First-principles data

Within DFT (LDA), D03-ordered triiron aluminide (remark: doubtful: the run may have ended in a false, metastable or unconverged electronic or spin state) is found to have an average volume per atom of 10.6 Å³ per atom. Within PET-MAD-S 1.6+D3(BJ) (machine-learned potential), As1 Be1 Na1 in P6<sub>3</sub>/mmc is found to have an average volume per atom of 18.1 Å³ per atom. Experiment gives it a volume of 18.85 Å³/atom (diffraction). Within DFT (PBEsol), H1 K1 Sn1 in Ama2 (-2% (001) biaxial strain) is found to have an average volume per atom of 26.1 Å³ per atom. Within WC, rutile SnO2 in P42/mnm is found to have an average volume per atom of 12.6 Å³ per atom. Experiment gives it a volume of 11.91 Å³/atom (diffraction). C1 Sc1 Te1 Y1 in P6<sub>3</sub>mc was studied in DFT (PBEsol), where its average volume per atom equals 19.6 Å³ per atom. Within DFT (LDA), silicon phosphide in R-3m is found to have an average volume per atom of 19.5 Å³ per atom. As measured, SiP (Cmc21) has a volume of 20.64 Å³/atom (293 K, diffraction). Within DFT (LDA), Ga4N3P in Cm is found to have an average volume per atom of 13.4 Å³ per atom. Within r²SCAN+D3(BJ)-ATM, Ta1 Zr2 in P6/mmm is found to have an average volume per atom of 20.6 Å³ per atom. Ga2 Si2 Y1 in P-3m1 was studied in PET-OMat-S (machine-learned potential), where its average volume per atom equals 20.5 Å³ per atom. Within r²SCAN+SOC, ordered Sn<sub>0.4</sub>Si<sub>0.6</sub> in Imm2 (under an applied pressure of 6 GPa) is found to have an average volume per atom of 23.7 Å³ per atom. Within LDA+U, zinc-blende ZnSe in F-43m is found to have an average volume per atom of 21.2 Å³ per atom. Measurements on it find a volume of 22.76 Å³/atom (diffraction). Within DFT (PBEsol), Co2 Fe1 Ge4 Mn1 Sc2 in C222 (remark: not the ground state) is found to have an average volume per atom of 14.6 Å³ per atom.